First-principles data

antifluorite CMg₂ by r²SCANh → cell volume per atom 13.2 Å³/atom
monoclinic LiPb₇Sn₈Te₁₆ (Cm) by HSEsol → cell volume per atom 31.6 Å³/atom
ε-Ag₃Sn (Pmmn) by r²SCAN+rVV10 → cell volume per atom 18.4 Å³/atom; vs experimental value: volume = 18.49 Å³/atom (diffraction)
tetragonal N₃Y₂Zr (I4/mmm) by DFT (r2SCAN) → cell volume per atom 13.7 Å³/atom